Calculated properties

KPtH3 in No. 194
functional: rVV10
volume: 14.8 Å^3/atom

Ti2TaSe2Te4 in P3m1
functional: rVV10
volume: 27.0 Å^3/atom

Sn3Si2GeN8 in No. 8
functional: LDA
volume: 10.7 Å^3/atom

La2HfSn2 in Immm
functional: PBEsol
volume: 29.0 Å^3/atom

TiIr2Ga in I4/mmm
functional: PET-OMat-S (machine-learned potential)
volume: 14.6 Å^3/atom

Ag5Au2 in No. 139, +1% (100) biaxial strain
functional: SevenNet-l3i5 (machine-learned potential)
volume: 18.2 Å^3/atom

CuGe in No. 71
functional: PBEsol
volume: 15.2 Å^3/atom

Ti5Au7 in No. 12
functional: PBEsol
volume: 16.2 Å^3/atom

Ti4Ag3Au5 in Imm2
functional: PBEsol
volume: 16.7 Å^3/atom

Pd4Zn3Ag2 in No. 71
functional: PBEsol
volume: 14.5 Å^3/atom

Sr2Ni3O5 in No. 65
functional: r2SCAN
volume: 12.9 Å^3/atom

Pb4HgSe5 in R-3m
functional: PBEsol
volume: 27.2 Å^3/atom

Ga2CrTeO8 in No. 65, +2.4% (001) biaxial strain
functional: r2SCAN
volume: 10.6 Å^3/atom

NaBaTiBiO6 in F-43m, -1% biaxial strain in the (001) plane
functional: SCAN+rVV10
volume: 13.0 Å^3/atom

NaCl-type mercury oxide, at 8 GPa
functional: PBEsol
volume: 13.5 Å^3/atom
experiment: HgO (Imm2) at ambient pressure: volume 16.13 Å³/atom (diffraction)

AgSe in No. 87
functional: r2SCAN
remark: doubtful
volume: 24.8 Å^3/atom